Simulation summary

When As3 Rh1 in No. 204 is calculated with r2SCAN, the stiffness matrix element C33 is 249 GPa, the stiffness matrix element C44 is 79.9 GPa and the stiffness matrix element C66 is 79.9 GPa.

In the lab, Mn7 O12 Si1 (I41/acd) shows a = 9.426, c = 18.696 Å (diffraction). We ran optB86b-vdW on Mn7 O12 Si1 in No. 142 and found that its a is 9.456 Å and its lattice parameter c is 18.624 Å.

We ran optB88-vdW on 3R-AgGaO2 and found that its ΔEf is -1.40 eV/atom.

Experiment gives Ti4O7 (P-1) a volume of 10.60 Å³/atom (diffraction). We ran rev-vdW-DF2 on Magnéli phase Ti4O7 and found that its volume is 10.6 Å³/atom.

Experiment gives Ti2GeC (P63/mmc) a bulk modulus of 211 GPa (MAX phase). When Ti2GeC MAX phase is calculated with OFR2, the compression modulus is 168 GPa.

When orthorhombic perovskite LaGaO3 is calculated with RPBE, the modulus of elasticity in shear (isotropic) is 70.2 GPa, the Young's modulus (isotropic average) is 181 GPa, the ν (polycrystalline) is 0.287, the stiffness matrix element C11 is 201 GPa, the stiffness matrix element C12 is 94.8 GPa and the stiffness matrix element C13 is 90.9 GPa.

Experimentally, BPO4 (I-4) has an electronic permittivity of 2.7 (tetragonal I-4, single crystal, in the basal plane, 300 K, FTIR reflectivity). When cristobalite-type BPO4 is calculated with PBEsol, the high-frequency dielectric constant ε∞ is 2.65.

We ran PBE on H2 O7 Ti3 in No. 12 and found that its a is 16.356 Å, its lattice parameter c is 9.534 Å and its angle between the a and c axes is 99.70 degrees.

In experiments on CuGaS2 (I-42d), the bulk modulus is 96 GPa. When chalcopyrite CuGaS2 is calculated with HSEsol, the compression modulus is 89 GPa.

When NaAl11O17 (P63/mmc) is measured, a = 5.59, c = 22.53 Å (β-alumina, composition Na2O·(8-11)Al2O3). We ran r2SCAN+rVV10 on sodium beta-alumina (NaAl11O17) and found that its a is 5.587 Å and its lattice parameter c is 22.535 Å.

When Ba1 Cr1 O4 (Pnma) is measured, a = 9.117, b = 5.526, c = 7.335 Å (powder X-ray diffraction at ambient conditions, on the paper's own axes). We ran BEEF-vdW on Ba1 Cr1 O4 in No. 62 and found that its a is 9.176 Å, its unit-cell edge length b is 5.777 Å and its lattice parameter c is 7.485 Å.

When ZnTe (F-43m) is measured, the refractive index is 2.99 (cubic, at 633 nm). We ran PBE0 on cubic ZnTe (remark: of the electrons alone, at long wavelengths) and found that its n is 2.70 and its optical birefringence is 0.000.

When YCrO4 in I41/amd is calculated with revTPSS, the stiffness matrix element C33 is 298 GPa, the stiffness matrix element C44 is 44.6 GPa and the stiffness matrix element C66 is 11.2 GPa.

When Na1 P2 S6 Yb1 in No. 2 is calculated with PBE, the spin contribution to the Yb magnetic moment is 0.52 Bohr magnetons.

Experiment gives CuInS2 (I-42d) a band gap of 1.5 eV (chalcopyrite). When chalcopyrite CuInS2 in No. 122 is calculated with HSE06+D3, the calculated VBM–CBM gap is 1.39 eV.

We ran r2SCAN0 on Cr2AlC MAX phase in P63/mmc and found that its ΔEf is 0.13 eV/atom.

We ran r2SCAN+rVV10 on cubic Laves phase YAl2 and found that its volume is 20.1 Å³/atom.

In the lab, Li2IrO3 (C2/m) shows a highest zone-centre phonon of 640 cm⁻¹ (powder, micro-Raman). We ran r2SCAN on α-Li2IrO3 (remark: without LO-TO splitting) and found that its highest optical phonon frequency at Γ is 625 cm-1.

Experiment gives SrC2 (I4/mmm) a formation enthalpy of -84.5 kJ/mol (tetragonal, 298 K). We ran vdW-DF3-opt2 on tetragonal SrC2 in I4/mmm and found that its ΔEf is -0.05 eV/atom.

Experimentally, SiSe2 (Ibam) has a = 6.003 Å (quoted from Pearson's Handbook, on the paper's own axes). We ran PBE0 on orthorhombic SiSe2 and found that its a is 6.523 Å, its unit-cell edge length b is 11.157 Å and its lattice parameter c is 5.889 Å.

We ran vdW-DF3-opt2 on Ce1 Cl1 Mo1 O4 in No. 7 and found that its calculated VBM–CBM gap is 0.00 eV.

We ran revPBE+D3 on tetragonal TiRh and found that its spin contribution to the Ti magnetic moment is 0.00 Bohr magnetons.

We ran HSE06+D3 on Na2 O12 Se4 Zn3 in No. 15 and found that its ΔEf is -1.26 eV/atom.

We ran vdW-DF2 on Ba2 Ga1 Se4 in No. 14 and found that its volume is 33.9 Å³/atom.

Experimentally, As1 Fe2 (P4/nmm) has a volume of 13.10 Å³/atom (diffraction). When As1 Fe2 in No. 129 is calculated with revPBE, the volume is 13.6 Å³/atom.

Measurements on Cd1 Ge2 O1 S6 Sr2 (P-421m) find a = 9.592 Å (tetragonal). When Cd1 Ge2 O1 S6 Sr2 in No. 113 is calculated with PBEsol, the a is 9.590 Å and the lattice parameter c is 6.150 Å.

As measured, Ba1 O9 Ti4 (Pmmn) has a refractive index of 2.44 (orthorhombic, at 589 nm, greatest principal value). When Ba1 O9 Ti4 in No. 59 is calculated with HSE06+D3 (remark: of the electrons alone, at long wavelengths), the n is 2.18 and the optical birefringence is 0.0656.

In the lab, CdSO4 (Pmn21) shows a volume of 12.12 Å³/atom (diffraction). When α-CdSO4 in Pmn21 is calculated with r2SCAN0, the volume is 12.1 Å³/atom.

When FeI2 in P-3m1 is calculated with PBEsol (remark: in its own antiferromagnetic order), the magnetization M is 0.00 μB per atom.

We ran HSE06 on Al2 Fe1 O4 in No. 227 and found that its spin contribution to the Fe magnetic moment is 3.31 Bohr magnetons.

Experimentally, SrSeO4 (P21/c) has b = 7.34 Å (single crystal, single-crystal X-ray diffraction, on the paper's own axes). We ran revTPSS on SrSeO4 in P21/c and found that its a is 6.892 Å, its unit-cell edge length b is 7.409 Å, its lattice parameter c is 8.700 Å and its angle between the a and c axes is 126.69 degrees.

Experiment gives RbCl (Fm-3m) a zone-centre TO phonon of 117 cm⁻¹. When rock-salt RbCl in Fm-3m is calculated with r2SCANh, the Γ-point TO mode frequency is 117 cm-1.